With DFT (PBEsol), we obtain for Sc3In2GaN6 (scandium indium gallium nitride) (P3m1) an average electron effective mass of 0.36 m0.
With DFT (PBEsol), we obtain for ordered In1.5Al0.5BN3 (Cm) (pressurized to 5 GPa) an average electron effective mass of 0.23 m0.
With rev-vdW-DF2, we obtain for ordered W0.5Mo0.5S2 (Pm) (ε_biax = +1.5% in the (001) plane) an average electron effective mass of 0.57 m0.
Calculations on Li4SiCO6 (C2) with WC (remark: doubtful: it relaxed to a cell whose proportions differ from the given one's by over 8%) yield an average electron effective mass of 0.65 m0.
Calculations on ordered Mg0.25Cd0.75S (Amm2) with WC yield an average electron effective mass of 0.15 m0.
Calculations on MnN2O6 (Pa-3) (under uniaxial strain of +1% in the [111] direction) with DFT (PBEsol) (remark: doubtful) yield an average electron effective mass of 2.47 m0.
With DFT (PBEsol), we obtain for InAl2As3 (indium aluminum arsenide) (P3m1) an average electron effective mass of 0.06 m0.
With LAK, we obtain for BaPbZr2O6 (barium lead zirconium oxide) (P4/mmm) (ε_biax = -0.5% in the (001) plane) an average electron effective mass of 0.85 m0.
With r2SCAN meta-GGA, we obtain for WSnO4 (Pnna) (-1.2% biaxial strain in the (010) plane) an average electron effective mass of 1.73 m0.
With r2SCAN meta-GGA, we obtain for B2 NaF an average electron effective mass of 0.54 m0.
With DFT-LDA, we obtain for Bi2O2Se (I4/mmm) (pressurized to 3 GPa) an average electron effective mass of 0.16 m0. When Bi2O2Se (tetragonal anti-ThCr2Si2 type, I4/mmm) at ambient pressure is measured, the electron mass is 0.17 m_e (single crystal, in the basal plane, Shubnikov-de Haas).
With DFT-LDA, we obtain for Cu2GaAlO4 (P-3m1) (+2% biaxial strain in the (0001) plane, other dimensions held) an average electron effective mass of 0.52 m0.
With DFT (PBE), we obtain for AlPb2NbO6 (aluminum lead niobium oxide) (Pmm2) (cell parameters taken from ScPb2NbO6) (remark: doubtful) an average electron effective mass of 1.35 m0.
Calculations on ordered Sn0.25Ge0.25Si0.5O2 (Imm2) (ε_biax = +1% in the (001) plane) with DFT (PBEsol) yield an average electron effective mass of 0.30 m0.
Calculations on Rb5AgSe3 (P-62m) with revPBE+D3(BJ) yield an average electron effective mass of 0.29 m0.
With GFN1-xTB (tight binding), we obtain for PbSi4C5 (R3m) an average electron effective mass of 0.43 m0.
With DFT (PBEsol), we obtain for KLiO8I2 (R-3m) an average electron effective mass of 0.54 m0.
Calculations on ScInGa2O6 (scandium indium gallium oxide) (R3) ((0001) biaxial strain, ε∥ = +2.25%, ε⊥ = 0) with DFT (PBEsol) yield an average electron effective mass of 0.27 m0.
With rev-vdW-DF2, we obtain for orthorhombic SiSe2 (ε_biax = +3% in the (100) plane) an average electron effective mass of 0.63 m0.
With DFT (PBEsol), we obtain for Mg2HfSiO6 (R3) an average electron effective mass of 0.49 m0.
Calculations on a sheet of Ba5SnO6 (on the lattice of Pb5SnO6) with r2SCAN meta-GGA (remark: doubtful: the gap is so narrow that the bands may be inverted) yield an average electron effective mass of 1.28 m0.
With DFT (PBE), we obtain for CdSiCS (P3m1) (-1.5% uniaxial strain along [0001], other dimensions held) an average electron effective mass of 0.32 m0.
Calculations on Ba2ScNbO6 (Pmm2) with rev-vdW-DF2 yield an average electron effective mass of 0.92 m0.
With DFT-LDA, we obtain for ordered BaZr0.5Ti0.5O3 (Amm2) ([010]–[100] shear strain: +2.25%) an average electron effective mass of 0.71 m0.
Calculations on Ca2TiGeN4 (I-4) ((001) biaxial strain, ε∥ = -3%, ε⊥ = 0) with DFT (PBE) yield an average electron effective mass of 0.95 m0.
With vdW-DF-C09, we obtain for GaAlO3 (Cm) (+0.8% biaxial strain in the (001) plane) an average electron effective mass of 0.30 m0.
Calculations on ordered Ba0.5Sr0.5TiO3 (P4/mmm) ((001) biaxial strain, ε∥ = +3%, ε⊥ = 0) with r2SCAN meta-GGA yield an average electron effective mass of 0.65 m0.
With DFT (PBE), we obtain for SrMgSe2 (strontium magnesium selenide) (R-3m) an average electron effective mass of 0.17 m0.
With LAK, we obtain for a sheet of AgInI2 (silver indium iodide) (uniaxial ε = +0.8% along the shortest lattice translation) (remark: doubtful: the k-points may have missed a band edge, or a crossing of bands) an average electron effective mass of 0.55 m0.
With SCAN, we obtain for Li2NbBiO6 (lithium niobium bismuth oxide) (R-3) an average electron effective mass of 0.66 m0.
With WC, we obtain for a sheet of PbHgSe2 (lead mercury selenide) an average electron effective mass of 0.04 m0.
Calculations on YAl4BN6 (P3m1) (pressurized to 6 GPa) with DFT (PBE) (remark: doubtful) yield an average electron effective mass of 1.99 m0.